Q: What does DD-r²SCANH+SOC give for SrPbSn2O6 [R3] (-0.8% uniaxial strain along [0001])?
A: The computed smallest direct gap is 4.555 eV.

Q: What does r²SCAN0+SOC give for N4Sc2ZnZr [I-4, #82]?
A: The computed smallest direct gap is 4.925 eV.

Task: estimate the HISS result for Cd2Mg2Se3Te [Pm, #6].
Answer: computed smallest direct gap 2.290 eV

Task: estimate the GGA-PBEsol result for BeGe2MgP4 [I-4, #82] (+1% (110) biaxial strain).
Answer: computed smallest direct gap 1.131 eV

Task: estimate the r²SCAN result for herzenbergite (tin monosulfide) (-1.5% (001) biaxial strain).
Answer: computed smallest direct gap 1.441 eV
Experiment gives unstrained SnS (orthorhombic, Pnma) a smallest direct gap of 1.3 eV (approximate).

Task: estimate the GGA-PBEsol result for AlAs5GaIn3 [Imm2, #44] (remark: doubtful: the gap is so narrow that the bands may be crossed or inverted).
Answer: computed smallest direct gap 0.076 eV

Task: estimate the PBEsol+D3(BJ) result for skippenite (Bi2Se2Te) [R-3m].
Answer: computed smallest direct gap 0.405 eV
In experiments on Bi2Se2Te (alloy, R-3m), the band gap is 0.25 eV (ARPES at 10-80 K).

Task: estimate the HISS result for HgMg4S2Te3 [R3m, #160].
Answer: computed smallest direct gap 1.457 eV

Task: estimate the GW (G₀W₀@HSE06) result for CaTe (calcium telluride) [P63/mmc, #194] (at 1.5 GPa, starting from the NiAs-type structure).
Answer: computed smallest direct gap 3.795 eV

Q: What does HSE give for rhombohedral aluminum carbide [R-3m, #166]?
A: The computed smallest direct gap is 2.898 eV.

Q: What does GGA-PBEsol give for ZrO2 (zirconia) [P42/nmc, #137] (under uniaxial strain of +3% in the [100] direction, other dimensions fixed)?
A: The computed smallest direct gap is 3.837 eV.
In the lab, ZrO2 (tetragonal, P42/nmc) shows a smallest direct gap of 5.87 eV (film, nanostructure, 5 nm layers in Al2O3 nanolaminate, Al2O3 absorption subtracted, optical transmission and reflection).

Task: estimate the HSE result for AlAs3BIn [Cm, #8].
Answer: computed smallest direct gap 1.210 eV

Task: estimate the DSH result for Cs2H4Mg [I4/mmm, #139].
Answer: computed smallest direct gap 5.565 eV

Task: estimate the HSE result for In4N5Y [I-4m2, #119].
Answer: computed smallest direct gap 1.141 eV

Q: What does HSE06+D3(BJ) give for S5SeSn3 [P3m1, #156]?
A: The computed smallest direct gap is 2.155 eV.

Task: estimate the SCAN result for AsBaRb [P4/nmm, #129] (using the RbBaSb cell parameters).
Answer: computed smallest direct gap 0.799 eV

Q: What does LAK give for SrCaO2 [R-3m]?
A: The computed smallest direct gap is 4.229 eV.

Task: estimate the r²SCAN+D3(BJ) result for In2PSb [P-4m2, #115] (remark: doubtful: the gap is so narrow that the bands may be crossed or inverted).
Answer: computed smallest direct gap 0.128 eV

Task: estimate the ωB97X result for CdMg2Te6Zn3 [P3m1, #156] (+2.4% (0001) biaxial strain).
Answer: computed smallest direct gap 5.909 eV

Task: estimate the HSEsol result for NaRhSe2 [R3m, #160] (using the AgRhSe2 cell parameters).
Answer: computed smallest direct gap 1.922 eV

Task: estimate the DD-RSH-CAM result for S [C2221] (+0.75% biaxial strain in the (001) plane).
Answer: computed smallest direct gap 3.584 eV

Q: What does rMGGAC give for PbSe2Sr [R-3m, #166]?
A: The computed smallest direct gap is 2.270 eV.

Task: estimate the HSE result for Ba3GeO [Imma].
Answer: computed smallest direct gap 0.313 eV and hole mass (harmonic mean over directions) 0.171 m_e
Experimentally, Ba3GeO (Pnma) has an optical gap of 0.58 eV (at an unstated temperature, by diffuse reflectance, on a polycrystal).

Task: estimate the HSE result for RbCsBr2 [R-3m].
Answer: computed smallest direct gap 5.386 eV

Q: What does HSE give for FI2KSn [P21/m, #11]?
A: The computed smallest direct gap is 3.253 eV.

Task: estimate the HSE result for B2BaO6Pb [R-3, #148].
Answer: computed smallest direct gap 4.230 eV

Task: estimate the DD-RSH-CAM result for Be3CdSeTe3 [R3m, #160].
Answer: computed smallest direct gap 2.076 eV

Task: estimate the HSE result for C3Ga5N [P63mc, #186] (using the Al5C3N cell parameters).
Answer: computed smallest direct gap 1.677 eV

Q: What does rVV10 give for CdPbS2 [P3m1, #156]?
A: The computed smallest direct gap is 1.341 eV.

Q: What does HSE give for PRuSe [P21/c, #14]?
A: The computed smallest direct gap is 1.614 eV.

Q: What does DFT-LDA give for FrLi3S2 [P-3m1, #164] (+1% (10-10) biaxial strain)?
A: The computed smallest direct gap is 2.514 eV.

Q: What does r²SCANh give for MgO (magnesium oxide) [P3m1, #156]?
A: The computed smallest direct gap is 5.090 eV.
In the lab, MgO (rock-salt, Fm-3m) shows a band gap of 7.8 eV (approximate).